First-principles data

PET-MAD-S 1.6+D3(BJ) (machine-learned potential) gives rhombohedral Sb4S3SeTe2 (No. 160) (applied [11-20]–[1-100] shear of +3.6%) (remark: without LO-TO splitting) a highest-frequency Γ mode without LO–TO splitting of 266 cm-1. LAK predicts that trigonal SnGeSi4 (No. 156) (at a pressure of 4 GPa) has a theoretical energy gap of 0.58 eV. OFR2 predicts that cubic GaAu7 (No. 225) has a DOS within ~0.2 eV of EF of 0.328 states/eV per atom. HSE gives tetragonal AlZrHf2 (No. 123) a theoretical energy gap of 0.00 eV. PBEsol+D3 predicts that AgBiF4 (I41/amd) has an atomic volume of 15.0 Å3/atom. GGA-PBEsol predicts that hexagonal SrSiTeO6 (No. 188) has a theoretical direct band gap of 3.580 eV. HSE predicts that shcherbinaite (V2O5) has a theoretical energy gap of 3.39 eV. Experimentally, it has a band gap of 2.06 eV (powder, diffuse reflectance). WC gives tetragonal InAgAuPt (No. 131) an atomic volume of 17.1 Å3/atom. SevenNet-0 (machine-learned potential) predicts that NbV2 (Fd-3m) has an atomic volume of 15.1 Å3/atom. r²SCAN gives Rb2Li2SnO4 (C2/m) a directionally averaged hole effective mass (harmonic mean) of 2.082 mₑ. HISS predicts that trigonal Ti2C (No. 164) has a theoretical energy gap of 0.00 eV. r²SCAN predicts that monoclinic InTl3K2Cl6 (No. 5) (remark: doubtful) has a directionally averaged hole effective mass (harmonic mean) of 1.093 mₑ. PET-MAD-S 1.6 (machine-learned potential) predicts that SrMg3Ga (Cmcm) has a Debye temperature derived from elastic moduli of 210.6 K. HSE predicts that rhombohedral Ga2In3P3Sb2 (No. 160) has a formation energy from the elements of -0.22 eV atom⁻¹. HSE predicts that trigonal WTa5 (No. 164) (at a pressure of 8 GPa) has a theoretical energy gap of 0.00 eV. LDA predicts that BaSrAu4 (Immm) (remark: doubtful: it includes the strain energy of another functional's geometry) has a formation energy from the elements of -0.66 eV atom⁻¹.